Computed values

DFT (PBE) run on Cd2SnO4 (Pbam), neutral Cd vacancy, 28-atom cell finished: calculated width of the largest electronic gap close to EF = 0.457 eV, calculated HOMO-LUMO energy gap ΔEHL = 0.000 eV
HSE06@PBE run on Al₂AsP (P3m1, no. 156), P_As⁰ (site 2 of 3), 48-atom host supercell finished: calculated width of the largest electronic gap close to EF = 1.917 eV, calculated HOMO-LUMO energy gap ΔEHL = 1.917 eV
HSEsol run on YGaAl₂N₄ (P3m1, no. 156), V_N⁰ (next to 1 Al), 32-atom host supercell finished: calculated width of the largest electronic gap close to EF = 0.972 eV, calculated HOMO-LUMO energy gap ΔEHL = 0.752 eV, total magnetic moment per cell = 1 μB, largest single-site spin moment (m_max) = 0.179 μB
DFT (PBEsol) run on InGa₂Al₃N₆ (P3m1, no. 156), Fe_Ga (site 1 of 2), 1/6 substitution finished: calculated width of the largest electronic gap close to EF = 0.631 eV, calculated HOMO-LUMO energy gap ΔEHL = 0.631 eV
PBEsol+D3(BJ) run on Sb4SeTe5, neutral Te vacancy (site 1 of 3) in a sheet, 20-atom cell finished: calculated width of the largest electronic gap close to EF = 0.380 eV, calculated HOMO-LUMO energy gap ΔEHL = 0.380 eV
hybrid DFT (HSE06) run on Cs4ZnCl6 (Im-3m) finished: calculated width of the largest electronic gap close to EF = 5.234 eV, calculated HOMO-LUMO energy gap ΔEHL = 5.234 eV
DFT (r2SCAN) run on CsCrS₂ (R3̄m, no. 166), Br_S, 1/14 substitution finished: calculated width of the largest electronic gap close to EF = 1.310 eV, calculated HOMO-LUMO energy gap ΔEHL = 0.071 eV
hybrid DFT (HSE06) run on WMoSe₂Te₂ (P3m1, no. 156), Bi_Te (next to 3 W), 1/8 substitution finished: calculated width of the largest electronic gap close to EF = 0.672 eV, calculated HOMO-LUMO energy gap ΔEHL = 0.000 eV
hybrid DFT (HSE06) run on GeSi₃ (P3̄m1, no. 164) finished: calculated width of the largest electronic gap close to EF = 0.991 eV, calculated HOMO-LUMO energy gap ΔEHL = 0.991 eV
DFT (r2SCAN) run on LaYAl₂O₆ (R32, no. 155), Cd_Al, 1/8 substitution (remark: doubtful: the cell's symmetry or starting geometry may have kept it from a lower structure) finished: calculated width of the largest electronic gap close to EF = 4.863 eV, calculated HOMO-LUMO energy gap ΔEHL = 0.000 eV
HSE06@PBE run on Al₅P₄As (I4̄, no. 82), Al_As⁰, 40-atom host supercell finished: calculated width of the largest electronic gap close to EF = 0.662 eV, calculated HOMO-LUMO energy gap ΔEHL = 0.662 eV, total magnetic moment per cell = 2 μB, largest single-site spin moment (m_max) = 0.197 μB
PW91 run on Ge₃Si₃N₈ (P6̄, no. 174), Ge_Si⁰, 28-atom host supercell finished: calculated width of the largest electronic gap close to EF = 3.078 eV, calculated HOMO-LUMO energy gap ΔEHL = 3.078 eV
HSE06+D3(BJ)-ATM run on In₇As₆Sb (I4̄m2, no. 119), As_In⁰ (site 4 of 4), 28-atom host supercell finished: calculated width of the largest electronic gap close to EF = 0.214 eV, calculated HOMO-LUMO energy gap ΔEHL = 0.214 eV
DFT (r2SCAN) run on Ga5InAs6 (P3m1) finished: calculated width of the largest electronic gap close to EF = 0.447 eV, calculated HOMO-LUMO energy gap ΔEHL = 0.447 eV
PBE0 run on CuGaW₂O₈ (P2, no. 3), N_O (site 3 of 4), x_N = 12.5% finished: calculated width of the largest electronic gap close to EF = 3.800 eV, calculated HOMO-LUMO energy gap ΔEHL = 3.800 eV, total magnetic moment per cell = 1 μB, largest single-site spin moment (m_max) = 0.744 μB
DFT (PBEsol) run on MgZnSe₂ (P3m1, no. 156), V_Zn⁰ (site 1 of 3), 36-atom host supercell (remark: doubtful: the moment doesn't fit the electron count, so bands are partly filled on this k-mesh) finished: calculated width of the largest electronic gap close to EF = 1.379 eV, calculated HOMO-LUMO energy gap ΔEHL = 0.000 eV
hybrid DFT (HSE06) run on BiSbSeTe₂ (P1̄, no. 2), V_Sb⁰, 30-atom host supercell finished: calculated width of the largest electronic gap close to EF = 0.715 eV, largest single-site spin moment (m_max) = 0.205 μB
r2SCANh run on InAl2As2P (P3m1) finished: calculated width of the largest electronic gap close to EF = 2.387 eV, calculated HOMO-LUMO energy gap ΔEHL = 2.387 eV
DFT (PBEsol) run on Ga3Al2N5 (Cm), Sn substituting for Al (site 1 of 2), 1 in 6 finished: calculated width of the largest electronic gap close to EF = 1.990 eV, calculated HOMO-LUMO energy gap ΔEHL = 0.000 eV; vs experiment: Al0.4Ga0.6N (alloy, wurtzite, P63mc): band gap 4.22 eV (film, 295 K, optical transmission)
DFT (r2SCAN) run on Cd₂SeSO₈ (Pm, no. 6), Bi_Cd (site 2 of 2), 1/4 substitution finished: calculated width of the largest electronic gap close to EF = 2.931 eV, calculated HOMO-LUMO energy gap ΔEHL = 0.000 eV
DFT (PBEsol) run on AlInN₂ (R3m, no. 160), C_N (next to 3 Al and 1 In), x_C = 7.14% finished: calculated width of the largest electronic gap close to EF = 0.988 eV, calculated HOMO-LUMO energy gap ΔEHL = 0.000 eV; vs experiment: Al0.5In0.5N (alloy, wurtzite, P63mc): optical gap 2.56 eV (film, sputtered on sapphire, degenerate n-type 10^20-10^21 cm-3, Burstein-Moss shifted)
DFT (r2SCAN) run on CaZn3O4 (Amm2), N substituting for O (next to 2 Ca and 2 Zn), 6.25% N finished: calculated width of the largest electronic gap close to EF = 1.420 eV, calculated HOMO-LUMO energy gap ΔEHL = 1.420 eV
PBE+D3(BJ) run on ZnSe, Liᵢ⁰, 32-atom host supercell finished: calculated width of the largest electronic gap close to EF = 1.292 eV, calculated HOMO-LUMO energy gap ΔEHL = 0.000 eV; vs experiment: undoped ZnSe (zincblende, F-43m): band gap 2.7 eV (298 K)
DFT (r2SCAN) run on HfZr₂GeO₈ (Pm, no. 6) finished: calculated width of the largest electronic gap close to EF = 4.405 eV, calculated HOMO-LUMO energy gap ΔEHL = 4.405 eV
DFT (LDA) run on GaAl₂N₃ (Cm, no. 8), V_Al⁰ (site 4 of 4), 36-atom host supercell finished: calculated width of the largest electronic gap close to EF = 2.712 eV, calculated HOMO-LUMO energy gap ΔEHL = 0.168 eV; vs experiment: GaAl2N3 (alloy, P63mc): band gap 4.87 eV (film, optical transmittance and reflectance)
DFT (r2SCAN) run on tetragonal chalcocite (Cu₂S) finished: calculated width of the largest electronic gap close to EF = 0.888 eV, calculated HOMO-LUMO energy gap ΔEHL = 0.888 eV; vs experiment: Cu2S (chalcocite, P21/c): band gap 1.2 eV (direct)
hybrid DFT (HSE06) run on ScIn₂GaO₆ (R3, no. 146), Ga_In⁰ (site 2 of 2), 40-atom host supercell finished: calculated width of the largest electronic gap close to EF = 3.701 eV, calculated HOMO-LUMO energy gap ΔEHL = 3.701 eV
hybrid DFT (HSE06) run on HfZrSi2O8 (Cm), V substituting for Si (site 2 of 2), 12.5% V (remark: doubtful) finished: calculated width of the largest electronic gap close to EF = 3.398 eV
DFT (PBE) run on CaHgGeSe₃ (P6̄, no. 174), Al_Ge, 1/6 substitution finished: calculated width of the largest electronic gap close to EF = 0.642 eV, calculated HOMO-LUMO energy gap ΔEHL = 0.000 eV
rev-vdW-DF2 run on WMoS₃Te (P3m1, no. 156), P_S (site 1 of 3), 1/12 substitution (remark: doubtful) finished: calculated width of the largest electronic gap close to EF = 0.387 eV
PBE0@PBE run on WMo₃Se₅Te₃ (P3m1, no. 156) finished: calculated width of the largest electronic gap close to EF = 1.607 eV, calculated HOMO-LUMO energy gap ΔEHL = 1.607 eV
DFT (PBE) run on In2AlPAs2 (Cm) finished: calculated width of the largest electronic gap close to EF = 0.459 eV, calculated HOMO-LUMO energy gap ΔEHL = 0.459 eV